DFT results

formula  symmetry  system  experiment  theory  remark  result
YIn2GaO6  P-6m2  -  -  DFT (PBE)  doubtful  harmonic average of the effective mass of holes over crystal directions 2.048 m0
trigonal Al8Te2Se3S3  P3m1  -  -  HSEsol  -  theoretical minimum direct band gap 1.996 eV
TiNbAl6  P4/mmm  -  -  PET-OMat-S (machine-learned potential)  -  elastic constant C44 90.02 GPa; isotropic Poisson ratio (VRH) 0.191; isotropic aggregate VP 7.583 km/s; speed of sound (shear waves, polycrystal) 4.688 km/s; θD from elastic constants 611.9 K
triclinic Li3Cr2MnO6  P-1  -  -  r2SCAN meta-GGA  -  magnetization M 0.00 μB/atom
monoclinic Zn3BiFeO6  Cm  -  -  r2SCAN meta-GGA  -  magnetization M 0.00 μB/atom
rhombohedral Na3H6NbO7  R3  -  -  DFT (PBE)  -  volume per atom 10.3 Å^3/atom
MgHg4S5  I-4  -3% uniaxial strain along [110]  -  HSE06 hybrid DFT  -  theoretical electronic band gap 1.09 eV
orthorhombic InGaNSb  Pmm2  -  -  DFT (PBE)  -  ΔEf 0.13 eV per atom
K6Cl5I  Cmmm  -  -  PBE+D3(BJ)  -  theoretical minimum direct band gap 4.645 eV
rhombohedral ordered Ti0.5Hf0.5C  R3m  -  -  TPSS  doubtful  harmonic average of the effective mass of holes over crystal directions 0.776 m0
cubic Ti3AlB  Pm-3m  -  -  DFT (PBE)  -  a-axis lattice constant 4.269 Å; volumetric mass density 3.871 g/cm^3; mean nearest-neighbour distance 2.312 Å; shortest Ti nearest-neighbour distance 2.135 Å; maximum first-shell Ti–neighbour separation r_max 2.135 Å
Ru2GeSi  P21  -  RuSi0.5Ge0.5 (alloy, P213): band gap = 0.2 eV (electrical transport)  HSEsol  -  theoretical electronic band gap 0.66 eV